DFT results

r2SCAN predicts that a nanosheet of ordered Mo0.25W0.75S2 in R3m, #160 (thickness of 2 layers) (remark: doubtful) has a CBM depth below vacuum of 4.11 eV. SevenNet-l3i5 (machine-learned potential) predicts that the Fe-Co-Ni compound FeCoNi in P2/m, #10 has a K0 of 159 GPa. When FeCoNi (alloy, Fm-3m) is measured, the bulk modulus is 177 GPa (from single-crystal sound velocities). HSE06@PBE predicts that the (001) surface of stishovite (SiO2) in P42/mnm (9.4 Å film) has an ionization potential of 8.12 eV. When SiO2 (amorphous) is measured, the ionisation energy is 9.4 eV. PET-OMAD-S (machine-learned potential) predicts that substitutional Bi on the Sn site in SnCSi6 in R3m, #160 (1-in-4 replacement) has a substitution energy E_sub of 1.00 eV. PBE gives the (010) surface of Pd2SiGe in Pmc21 (12.3 Å film) a N(E) within ~0.2 eV of EF of 0.422 states/eV per atom. vdW-DF gives NbMoWS6 (niobium molybdenum tungsten sulfide) in P1, #1 (remark: doubtful) a N(E) within ~0.4 eV of EF of 0.329 states/eV per atom. PBEsol predicts that the (100) surface plane of MoTaGe2Si2 in C2/m, #12 (film 4.1 angstroms in thickness) has a surface energy of 1.84 J m⁻². PBEsol predicts that brookite titanium dioxide in Pbca, #61 has an a-axis length of 5.120 Å, a b lattice parameter of 9.173 Å, a c of 5.443 Å, a density ρ of 4.150 g/cm^3, a mean distance to the closest neighbouring atom of 1.876 Å and a shortest interatomic distance d_min of 1.857 Å. Measurements on TiO2 (Pbca) find a = 5.145, b = 9.184, c = 5.447 Å (diffraction, on the paper's own axes) and a density of 4 g/cm³ (brookite, arkansite variety, rounded value). HSE06 predicts that a nanosheet of In6Te3Se2S in Cm, #8 (thickness of 2 layers) has a calculated Eg of 1.49 eV. PBE gives Ga6AsP2Sb3 in P31m, #157 a N(E) within ~0.4 eV of EF of 0.069 states/eV per atom. PBEsol predicts that the (11-20) surface plane of InGaAsSb in R3m, #160 (film 4.3 angstroms in thickness) has a CBM depth below vacuum of 3.78 eV. PBE gives Lu2Co3Ru3B4 (lutetium cobalt ruthenium boride) in Cmmm, #65 (remark: doubtful: it includes the strain energy of another functional's geometry) an excess enthalpy over a mechanical mixture of P6/mmm LuCo3B2 and P6/mmm LuRu3B2 of 33.94 meV per atom. HSEsol predicts that the (110) surface plane of ordered Mg0.75Zn0.25O in P4/mmm, #123 (film 4.2 angstroms in thickness) has a calculated Eg of 3.86 eV. r2SCAN gives the (010) surface plane of Nb-W compound NbW in Cmmm, #65 (film 4.5 angstroms in thickness) (remark: doubtful: it includes the strain energy of another functional's geometry) a surface energy of 2.75 J m⁻². mBJ gives In5PAs3Sb in Cm a calculated widest gap in the density of states around EF of 0.440 eV and a calculated E_gap (HOMO-LUMO) of 0.440 eV. rev-vdW-DF2 predicts that the (100) surface plane of Pt-Cu compound PtCu2 in I4/mmm, #139 (film 4.1 angstroms in thickness) (remark: doubtful: the cell's symmetry or starting geometry may have kept it from a lower structure) has a N(E) within ~0.2 eV of EF of 0.777 states/eV per atom.